DFT results

Formula & Space group & Case & Functional & Remark & Result & measured \\
\hline
ordered MnSe₀.₅Te₀.₅ & P6̄m2 & - & GGA-PBEsol & - & maximum spin magnetic moment on a single atom 3.769 Bohr magnetons & - \\
PtPdSi2 & Pmc21 & (010) surface, 12.0 Å film & RPBE & - & N(E) within ~0.2 eV of E_F 0.472 states/eV per atom & - \\
ordered Na₀.₅Li₀.₅Ta₀.₅Nb₀.₅O₃ & C2 & - & GGA-PBE & doubtful: the cell and its end members may not have kept one structure & Li₂TaNbO₆–Na₂TaNbO₆ mixing energy (C2 endmembers as reference) -3.021 meV/atom & - \\
niobium & - & (111)-oriented film, approx. thickness 10 Å, Au instead of the outermost Nb & GGA-PBEsol & doubtful & N(E) within ~0.2 eV of E_F 0.959 states/eV per atom & - \\
Ge₃Si₂Sn & I4̄m2 & - & SevenNet-0 (machine-learned potential) & - & elastic stiffness constant C44 18.44 GPa & - \\
strontium disilicide & R3̄m & - & GGA-PBE & - & N(E) within ~0.4 eV of E_F 0.210 states/eV per atom & - \\
ordered In₀.₅Ga₀.₅BSb₂ & Cm & - & PET-MAD-S 1.6 (machine-learned potential) & - & formation energy 0.26 eV atom⁻¹ & - \\
BiO₆SbSr & P312 & - & HSE06@PBE & - & computed smallest direct gap 3.443 eV & - \\
beta-NOTa(0 0 1) slab & - & 7.6 Å thick film & vdW-DF-cx & - & EA 5.03 eV & - \\
GaO₃Y & R3̄c & - & PW91 & - & volume 11.4 A^3/atom & - \\
C₃Si₂(0 0 1) slab & C2/m & 4.2 Å thick film & GGA-PBEsol & - & mean NN distance 1.650 Å; film thickness t from the outermost nuclear positions 3.670 Å; shortest interatomic distance 1.388 Å & - \\
CdFeO₂ & R3̄m & - & GGA-PBE & - & N(E) within ~0.4 eV of E_F 0.613 states/eV per atom; degree of spin polarisation around E_F -94.06 %; maximum spin magnetic moment on a single atom 3.639 Bohr magnetons & - \\
Al₂Ge₂La(112̄0) slab & P3̄m1 & 6.5 Å thick film & GGA-PBE & - & mean NN distance 2.664 Å; film thickness t from the outermost nuclear positions 4.657 Å; shortest interatomic distance 2.549 Å & - \\
α-alumina & - & - & HSE06@PBE & - & computed band-gap energy 7.69 eV & band gap = 8.8 eV \\
Ga3AlIn2N6 & P31m & (10-10) surface, 9.9 Å film & optB88-vdW & - & E_vac − E_VBM 5.55 eV & - \\
gallium selenide & P6̄m2 & two-dimensional crystal, 1 layer thick & PBEsol+D3(BJ) & doubtful: it includes the strain energy of another functional's geometry & formation energy -0.42 eV atom⁻¹ & - \\
ordered TiSi₀.₅Ge₀.₅ & C2/m & - & PET-OMat-S (machine-learned potential) & - & bulk elastic modulus 121 GPa & - \\
4H-barium manganite & P6₃/mmc & neutral Mn vacancy, cell size N_atoms = 40 & GGA-PBEsol & not the ground state & average displacement of first-nearest-neighbor atoms away from the defect site 0.186 Å; largest atomic shift in the host crystal 0.294 Å & - \\
NiSbSe(0 0 1) slab & P2₁3 & 6.0 Å thick film & GGA-PBEsol & - & mean NN distance 2.405 Å; film thickness t from the outermost nuclear positions 4.440 Å; shortest interatomic distance 2.339 Å & - \\
ordered Ge₀.₈Si₀.₂(0 0 1) slab & C2/m & 16.5 Å layer with hydrogen surface passivation & HSE06@PBE & - & EA 3.49 eV & - \\
ordered Sn₀.₅Ge₁.₅Pb(1 0 0) slab & I4̄m2 & 9.0 Å thick film & LDA & - & computed band-gap energy 0.00 eV & - \\
Mn2AgAl & P4/mmm & - & GGA-PBE & not the ground state & formation energy 0.08 eV atom⁻¹ & - \\
MgLiBi & F-43m & (110) surface, 4.6 Å film & PBE+D3(BJ) & doubtful: the cells may differ in a second way, such as a distortion that only some of them made, so their differences needn't come from the stated change & EA 3.12 eV & - \\
AuRu₇ & Pmm2 & two widely spaced dopants & PET-OMat-S (machine-learned potential) & - & E(pair) − E(isolated defects) 0.315 eV & - \\